crystal	symmetry	case	measured	theory	remark	result
BeSiAsP	Cc	As vacancy	-	r2SCAN with HSE06 band edges	-	(+/0) defect level above the top of the valence band 0.82 eV; (+/0) defect level below the bottom of the conduction band 0.89 eV; (0/-) defect level above the top of the valence band 1.51 eV; (0/-) defect level below the bottom of the conduction band 0.20 eV
tellurium	C2/m	(110) slab, outermost layer Te, subsurface Te and Te	Te (A8, P3121): work function = 4.76 eV (photoelectric)	r2SCAN+rVV10	-	E_vac − EF 4.73 eV
Ba3Sb	P21/m	-	-	r2SCAN+rVV10	-	geometric thickness of one layer (without vdW radii) 7.88 angstrom; centre-to-centre layer separation in the crystal 11.20 angstrom; shortest interlayer contact distance d_min 4.59 angstrom
Cu3P4S3Br3	Pnma	V_Br, 8d (0.2, 0.05, 0.84), μi fixed by the compound's decomposition products	-	r2SCAN with HSE06 band edges	-	ΔHf (EF = E_VBM + Eg/2) 1.99 eV
KNa2P3O9	P-1	V_O, atomic position 2i: 0.26, 0.58, 0.87	-	r2SCAN with HSE06 band edges	further charges may be stable; From another starting structure this defect rearranged the whole cell, so a lower form exists, its energies are upper limits, and its levels may be wrong	(2+/+) defect level above the top of the valence band 1.63 eV; (2+/+) defect level below the bottom of the conduction band 5.52 eV; (+/0) defect level above the top of the valence band 1.98 eV; (+/0) defect level below the bottom of the conduction band 5.18 eV
3R-CuRhO2	-	Rh_Cu	-	hybrid DFT (HSE06)	-	(+/0) defect level above the top of the valence band 0.41 eV; (+/0) defect level below the bottom of the conduction band 1.84 eV; (0/-) defect level above the top of the valence band 1.57 eV; (0/-) defect level below the bottom of the conduction band 0.69 eV; (-/2-) defect level above the top of the valence band 2.23 eV; (-/2-) defect level below the bottom of the conduction band 0.02 eV
HfSe2.25S0.75	P21/m	chemically disordered alloy	-	r2SCAN+rVV10	-	alloy mixing energy E_mix 7.5 meV per atom; regular solution parameter Ω 0.053 eV per shared site; D_calc 6.89 g/cm3; unit-cell volume increase over the Vegard value 0.6 %
GeNTe	C2/m	(023) surface, ending in half a plane of Te over Ge, from the bulk band edges	-	r2SCAN+rVV10	-	CBM depth below vacuum 3.86 eV
NiPt0.5Fe0.5	P4/mmm	chemically disordered alloy	-	DFT (r2SCAN)	-	mean first-shell distance R for Ni–Pt pairs 2.60 angstrom; mean first-shell distance R for Ni–Fe pairs 2.55 angstrom; mean nearest-neighbour Pt–Pt distance 2.69 angstrom; mean first-shell distance R for Pt–Fe pairs 2.58 angstrom; mean nearest-neighbour Fe–Fe distance 2.61 angstrom
Si3N4	P63/m	O migration by the interstitial mechanism, β-phase, charge 0	-	DFT (r2SCAN)	-	migration barrier Em in the [0 0 1] direction 1.11 eV; upper limit of the migration energy for three-dimensional diffusion 1.52 eV
Cu2MgSiSe4	Pmn21	Cr on Mg's site	-	r2SCAN with HSE06 band edges	further charges may be stable	ZPL for capture of a valence-band hole (initial charge state -1) 1.37 eV; lattice relaxation energy for hole capture by the -1 charge state 0.12 eV; emission peak energy for radiative hole capture in charge state -1 1.24 eV; 300 K emission peak width (FWHM) for capture of a VBM hole by the -1 charge state 0.19 eV
La2ZnRhO6	P21/c	-	volume = 12.50 Å³/atom (diffraction)	DFT (r2SCAN)	-	mean atomic volume 12.5 A^3/atom
Al2S3	I41/amd	Al vacancy, site 8e at 0 0.25 0.2	-	r2SCAN with HSE06 band edges	further charges may be stable	(3+/+) defect level above the top of the valence band 0.20 eV; (3+/+) defect level below the bottom of the conduction band 2.38 eV; (+/2-) defect level above the top of the valence band 0.79 eV; (+/2-) defect level below the bottom of the conduction band 1.79 eV; (2-/3-) defect level above the top of the valence band 1.07 eV; (2-/3-) defect level below the bottom of the conduction band 1.52 eV
ordered MgSiAs0.5P1.5	C2	V_As	-	r2SCAN with HSE06 band edges	-	unpaired electron count at charge +3 0.00; unpaired electron count at charge +2 1; unpaired electron count at charge +1 0.00; unpaired electron count at charge 0 1; unpaired electron count at charge -1 0.00
rock-salt mercury telluride	Fm-3m	(110) slab, outermost layer HgTe, subsurface HgTe	-	r2SCAN+rVV10	-	direction-averaged surface stress (tensile positive) 0.6 N/m
Cu3Al	I4/mmm	(101) slab, outermost layer half a plane of Cu, subsurface Cu and Al	-	DFT (r2SCAN)	-	change in distance of the outermost Cu atoms from the slab midplane on relaxation -0.25 angstrom
γ-tantalum oxynitride	-	V_N, atomic position 4i: 0.05, 0, 0.86	-	hybrid DFT (HSE06)	-	(3+/+) defect level above the top of the valence band 2.50 eV; (3+/+) defect level below the bottom of the conduction band 0.87 eV
4H-silicon carbide	-	Pb_C, Wyckoff site 2b, x = 1/3, y = 2/3, z = 0.44	-	DD-RSH-CAM	-	zero-phonon energy for electron capture at a centre of charge +1 2.10 eV; Franck–Condon relaxation energy on electron trapping by the +1 charge state 0.37 eV; average phonon energy ⟨ħω⟩ for electron trapping at a defect of charge +1 82 meV; Huang–Rhys factor S (lower bound, electron capture, q = +1) 4.5; configuration-coordinate crossing-point barrier for electron capture by the +1 charge state 2.04 eV; Eem (radiative e⁻ capture, initial charge +1) 1.73 eV
ordered Cd0.2Zn0.8S	P3m1	-	-	DFT (r2SCAN)	-	mean atomic volume 20.7 A^3/atom
CuRuF6	P-1	(1-11) slab, outermost layer half a plane of F, subsurface 2 F and CuRu	-	DFT (r2SCAN)	-	local magnetic moment of the topmost Cu atoms 0.66 μ_B; local magnetic moment of the topmost Ru atoms 1.17 μ_B
Ba3Y2O6	I4/mmm	interstitial H, in the growth that favours it most	-	r2SCAN with HSE06 band edges	-	ΔEf(q = +1) with the Fermi energy at the VBM -1.61 eV; ΔEf(q = -1) with the Fermi energy at the VBM 3.12 eV
tilasite (CaMg(AsO4)F)	-	Si_As	-	r2SCAN with HSE06 band edges	further charges may be stable	unpaired electron count at charge 0 1; unpaired electron count at charge -1 0.00
Ba2ZnS3	Pnma	(001) surface, ending in Ba over S, from the bulk band edges	-	r2SCAN+rVV10	-	ionisation energy 4.24 eV
Cu2HgSiTe2Se2	Fmm2	(010) slab, outermost layer half a plane of Cu, subsurface Te, from the bulk band edges	-	hybrid DFT (HSE06)	-	CBM depth below vacuum 4.96 eV